Calculated properties

| crystal | space group | system | method | theoretical bandgap [eV] | lab value |
|---|---|---|---|---|---|
| AsBiO₆RaSr | R3 | - | hybrid DFT (HSE06) | 2.7 | - |
| NbRuSb half-Heusler | - | - | DFT (r2SCAN) | 0.6 | - |
| BrCsO₆Ti | P312 | same cell size and shape as CsTiO₆I | DFT (PBEsol) | 0.8 | - |
| InGa3Sb4 | P-43m | - | DFT (PBEsol) | 0.0 | Ga0.75In0.25Sb (alloy, F-43m): band gap = 0.5 eV (polycrystal, 300 K, electrical and optical) |
| Ge₂SiSn₂ | R3m | - | HISS | 0.0 | - |
| Bi₃GaHf₂ | P4̄m2 | (001)-plane biaxial strain: -1.5% | DFT (PBEsol) | 0.0 | - |
| BiCsN | C2/m | - | HSEsol | 0.0 | - |
| antimony sulfide bromide | C2/m | at p = 4 GPa | DFT (LDA) | 0.9 | SbSBr (Pnma) at ambient pressure: optical gap = 2.22 eV (optical absorption) |
| AlInP₂ | P4̄m2 | (100)-plane biaxial strain: -1.5% | GW (G0W0@HSE06) | 2.2 | Al0.5In0.5P (alloy, F-43m): smallest direct gap = 2.61 eV (film, 6e+17 carriers per cm³, p-type cladding layer in laser structure, photoreflectance) |
| KLiSe₂Zn | I4̄m2 | - | PBE0 | 3.5 | - |
| CdSeSnTe | Pmn2₁ | same cell size and shape as SnGeSeTe | hybrid DFT (HSE06) | 1.2 | - |
| HfTiS4 | C2/c | - | TPSS | 0.5 | - |
| Ag₂BaMgO₈V₂ | P3̄ | +0.75% [11̄00] uniaxial strain | mBJ | 3.2 | - |
| SnGeHfO6 | P312 | - | evGW0@r2SCAN | 4.0 | - |
| wurtzite GaN | P63mc | +3% shear strain between [0001] and [1-100] | hybrid DFT (HSE06) | 3.1 | unstrained GaN (wurtzite, P63mc): band gap = 3.4 eV (optical) |
| GeTeZr | P4/nmm | - | MS0 | 0.0 | band gap = 0 eV (tetragonal ZrSiS-type (PbFCl-type), metallic, no gap) |
| TaAlB4 | P6/mmm | - | HSE12s | 0.0 | - |
| Nb₂Os₃Rh₆Ta | C2/m | - | DFT (PBEsol) | 0.0 | - |
| L21 HfPd₂Sn | - | (001)-plane biaxial strain: -1.6% | hybrid DFT (HSE06) | 0.0 | - |
| InO₃Sc | Imma | - | DD-RSH-CAM | 4.1 | - |
| Sn2GePb5 | Pm | +3% biaxial strain in the (001) plane | HSE03 | 0.0 | - |
| HfPb2GeO8 | Cmmm | - | r2SCAN+rVV10 | 1.0 | - |
| Cd₆O₈Sn | Fm3̄m | - | LC-ωPBE | 6.6 | - |
| MgSe₃Te₂Zn₄ | R3m | - | DFT (PBEsol) | 0.5 | - |
| Br₃I | P1̄ | at p = 3 GPa | DD-RSH-CAM | 2.0 | - |
| Al₇As₃P₃Sb | R3m | same cell size and shape as Ga₇P₃As₃Sb | GW (G0W0@r2SCAN) | 1.0 | - |
| C₂ClNO | P1̄ | - | DD-RSH-CAM | 7.9 | - |
| GeMoO₂ | C2/m | (010)-plane biaxial strain: -1% | hybrid DFT (HSE06) | 0.0 | - |
| O₆Sr₂TiZr | C2/m | - | hybrid DFT (HSE06) | 4.2 | - |
| ferroelectric LiNbO3 | R3c | +2.4% uniaxial strain along [0001] | DD-r2SCANH | 5.7 | LiNbO3 (R3c): optical gap = 3.9 eV (single crystal, 298 K, approximate, absorption edge near 320 nm, undoped, unreduced) |
| AsLa₂PZn₂ | C2/m | - | DFT (PBEsol) | 0.0 | - |
| HHfN | F4̄3m | - | SCAN+rVV10 | 2.4 | - |